At the CHGNet 0.3.0 (machine-learned potential) level, Nowotny–Juza lithium zinc nitride ((110) in-plane biaxial strain of -0.8%) shows a strain-induced change in total energy of 0.616 meV per atom and an average in-plane normal stress (+ tensile, − compressive) of -1.329 GPa.
According to HSE06@PBE, Cd2Zn2SSe3 (Pm) has a calculated VBM–CBM gap of 1.82 eV.
According to GGA-PBEsol, tetragonal strontium cerium tungsten sulfide (Sr2CeWS6) (P4/mmm) (in the Ba2CeWS6 lattice) (remark: doubtful) has a density of electronic states g(E) within roughly 0.2 eV on either side of the Fermi level of 0.517 states/eV per atom.
At the HSE06@PBE level, a two-dimensional structure of ordered SnS0.5Se0.5 (uniaxially strained by +2.4% along a shortest lattice vector) shows a calculated VBM–CBM gap of 1.10 eV.
According to HSE06@PBE, baddeleyite-type hafnia (-1.5% axial strain in the [100] direction) has a calculated min. direct gap of 5.901 eV. Experiment gives unstrained HfO2 (monoclinic, P21/c) a smallest direct gap of 5.61 eV (powder, 300 K, diffuse reflectance).
According to MACE-MPA-0+D3(BJ) (machine-learned potential), Sn3SiO8 (Cmmm) (Pmmm order with 50% unlike pairs) has an energy relative to the Immm ordering of -16.69 meV per atom.
According to LAK, tetragonal Rb-La-Bi compound RbLaBi (I4/mmm) (in the KLaBi lattice) has a density of electronic states g(E) within roughly 0.2 eV on either side of the Fermi level of 0.458 states/eV per atom.
According to GGA-PBE, tetragonal nickel indium arsenide (Ni6InAs) (P4/mmm) ((001) in-plane biaxial strain of -1%) has a perpendicular strain ε⊥ along the (001) normal of 1.153 %.
At the GGA-PBE level, orthorhombic Na4SbVAs4 (I222) shows a calculated min. direct gap of 1.183 eV.
At the GLLB-SC level, triclinic Al3Ga3AsP5 (P1) (P = 2 GPa) shows an electron band mass of 0.36 m₀.
At the SevenNet-0 (machine-learned potential) level, tetragonal scandium niobate (ScNbO4) (P-4m2) (remark: without LO-TO splitting) shows a highest phonon wavenumber at q = 0 (without LO–TO splitting) of 625 cm⁻¹.
According to PET-OMat-S+D3(BJ) (machine-learned potential), sulphotsumoite (Bi3Te2S) has a cell volume per atom of 31.5 Å³/atom.
At the PBEsol+D3(BJ) level, orthorhombic SiSe2 (Ibam) (+3% biaxial strain in the (100) plane) shows a calculated min. direct gap of 2.042 eV.
At the r2SCAN meta-GGA level, epsilon-ditungsten carbide ((0001) in-plane biaxial strain of -1.5%) shows a density of electronic states g(E) within roughly 0.2 eV on either side of the Fermi level of 0.535 states/eV per atom, a strain-induced change in total energy of 9.007 meV per atom and an average in-plane normal stress (+ tensile, − compressive) of -7.783 GPa.
At the PET-OMat-S (machine-learned potential) level, cubic ordered BeSe0.75S0.25 (P-43m) ((111) in-plane biaxial strain of -3%) shows a strain-induced change in total energy of 19.03 meV per atom and an average in-plane normal stress (+ tensile, − compressive) of -6.436 GPa.
According to TPSS, orthorhombic ordered ZrSi0.5Ge0.5 (Pmn2_1) (remark: doubtful: it includes the strain energy of another functional's geometry) has a formation energy of -0.94 eV atom⁻¹.
According to MACE-MPA-0 (machine-learned potential), TiNb2N3 (P-3m1) has a lowest ω_opt(Γ) (< 0 if imaginary) of 88.78 cm⁻¹.
According to GW (G0W0 from PBE), tetragonal PbTiO3 (P4mm) (+2.4% biaxial strain in the (100) plane) has a calculated min. direct gap of 3.929 eV.
At the MACE-MPA-0 (machine-learned potential) level, rhombohedral strontium aluminum niobium oxide (SrAl2NbO6) (R32) (remark: without LO-TO splitting) shows a highest phonon wavenumber at q = 0 (without LO–TO splitting) of 789 cm⁻¹.
According to GGA-PBE, tetragonal ruthenium niobium nitride (RuNbN2) (P4/mmm) has a lowest ω_opt(Γ) (< 0 if imaginary) of -243.0 cm⁻¹.
At the vdW-DF-C09 level, tetragonal barium aluminum tin oxide (BaAl2SnO6) (P4/mmm) shows a density of electronic states g(E) within roughly 0.2 eV on either side of the Fermi level of 0.287 states/eV per atom.
According to GGA-PBEsol, orthorhombic barium aluminum arsenide (Ba3AlAs3) (Cmce) ((001) in-plane biaxial strain of +4.5%) has a cell volume per atom of 33.9 Å³/atom. Experiment gives unstrained Ba3AlAs3 (Cmce) a volume of 32.33 Å³/atom (200 K, diffraction).
According to CHGNet 0.3.0 (machine-learned potential), HfTiO4 (R-3m) has a cell volume per atom of 10.2 Å³/atom.
At the PW91 level, monoclinic platinum germanide (Pt4Ge3) (C2/m) (remark: doubtful: it includes the strain energy of another functional's geometry) shows a formation energy of -0.24 eV atom⁻¹.